Calculated properties

1. Sr2CrNbO6 (space group I4/m): r2SCAN+rVV10 largest atomic moment 2.30 μB, magnetisation 0.00 T, lead of parallel spins over the best other order -39 meV per magnetic atom
2. AgMnF3 (space group No. 167): r2SCAN largest atomic moment 4.21 μB, magnetisation 0.00 T, lead of parallel spins over the best other order -40 meV per magnetic atom
3. BaPrNiO4 (space group No. 38): r2SCAN (remark: 4f moments left out) largest atomic moment 1.32 μB, magnetisation 0.00 T, lead of parallel spins over the best other order -62 meV per magnetic atom
4. CsCuMn2S3 (space group No. 69): PBE largest atomic moment 3.40 μB, magnetisation 0.00 T, lead of parallel spins over the best other order -579 meV per magnetic atom
5. Ca2TiTcO6 (space group No. 14): HSE06 largest atomic moment 1.67 μB, magnetisation 0.00 T, lead of parallel spins over the best other order -40 meV per magnetic atom
6. Ba2Co4Ge3As (space group No. 38): r2SCAN largest atomic moment 1.38 μB, magnetisation 0.00 T, size of the spin polarisation at Fermi level 0.0 %, lead of parallel spins over the best other order -29 meV per magnetic atom
7. MnCrAsO6 (space group No. 113): r2SCAN+U largest atomic moment 2.50 μB, magnetisation 0.00 T, lead of parallel spins over the best other order -25.4 meV per magnetic atom
8. kamiokite (Fe2Mo3O8): r2SCAN+U largest atomic moment 3.45 μB, magnetisation 0.00 T, lead of parallel spins over the best other order -8 meV per magnetic atom; vs experimental value: ordered moment 4.6 μB (for Fe, 4.2 K, neutron powder diffraction)
9. KAgFe2Te4 (space group No. 3): r2SCAN largest atomic moment 3.35 μB, magnetisation 0.00 T, lead of parallel spins over the best other order -305 meV per magnetic atom
10. KCuNiF6 (space group No. 131): r2SCAN+U largest atomic moment 1.61 μB, magnetisation 0.00 T
11. HgMn3O6 (space group No. 10): r2SCAN+U largest atomic moment 3.42 μB, magnetisation 0.00 T, size of the spin polarisation at Fermi level 0.0 %, lead of parallel spins over the best other order -10 meV per magnetic atom
12. BaMnSbF (space group No. 166): PBE largest atomic moment 3.86 μB, magnetisation 0.00 T, lead of parallel spins over the best other order -309.3 meV per magnetic atom; vs experimental value: BaMnSbF (P4/nmm): ordered moment 3.66 μB (for Mn, at 4 K, by neutron diffraction, on a powder)
13. Ba3Mn4Pb2Bi2 (space group No. 139): r2SCAN largest atomic moment 4.32 μB, magnetisation 0.00 T, size of the spin polarisation at Fermi level 0.0 %, lead of parallel spins over the best other order -180 meV per magnetic atom
14. Cs3NiO2(O2)2 (space group No. 2): r2SCAN+U largest atomic moment 0.79 μB, magnetisation 0.00 T, lead of parallel spins over the best other order -2.4 meV per magnetic atom
15. CoNiSi (space group Pnma): r2SCAN largest atomic moment 0.56 μB, magnetisation 0.24 T, size of the spin polarisation at Fermi level 37 %, lead of parallel spins over the best other order 7 meV per magnetic atom
16. NaNiO2 (space group No. 15): r2SCAN+U (remark: the magnetic order is undecided) largest atomic moment 1.02 μB, magnetisation 0.30 T, lead of parallel spins over the best other order 0.5 meV per magnetic atom; vs experimental value: NaNiO2 (monoclinic Jahn-Teller distorted layered structure, C2/m): ordered moment 1 μB (powder, for Ni, neutron diffraction)
17. EuPd3Si2 (space group P6/mmm): PBE largest atomic moment 6.79 μB, magnetisation 0.78 T, size of the spin polarisation at Fermi level 30 %, lead of parallel spins over the best other order 19 meV per magnetic atom
18. KVO2 (space group I-42d): PBEsol largest atomic moment 1.37 μB, magnetisation 0.38 T, size of the spin polarisation at Fermi level 99 %, lead of parallel spins over the best other order 51 meV per magnetic atom
19. Rb2NaFeF6 (space group Fm-3m): r2SCAN+U largest atomic moment 4.09 μB, magnetisation 0.00 T, lead of parallel spins over the best other order -1 meV per magnetic atom
20. UCoNi (space group No. 74): r2SCAN largest atomic moment 1.10 μB, size of the spin polarisation at Fermi level 33 %
21. Ca4FeO5 (space group R-3m): r2SCAN+U+rVV10 (remark: the magnetic order is undecided) largest atomic moment 3.55 μB, lead of parallel spins over the best other order -0.2 meV per magnetic atom
22. KCoMn2S4 (space group No. 13): r2SCAN (remark: the magnetic order is undecided) largest atomic moment 3.90 μB, magnetisation 0.34 T, size of the spin polarisation at Fermi level 100 %
23. MgCoMnF6 (space group No. 30): r2SCAN+U largest atomic moment 4.25 μB, magnetisation 0.00 T, lead of parallel spins over the best other order -8 meV per magnetic atom
24. NaMn2O4 (space group Pmma): r2SCAN+U largest atomic moment 3.34 μB, magnetisation 0.00 T, lead of parallel spins over the best other order -22 meV per magnetic atom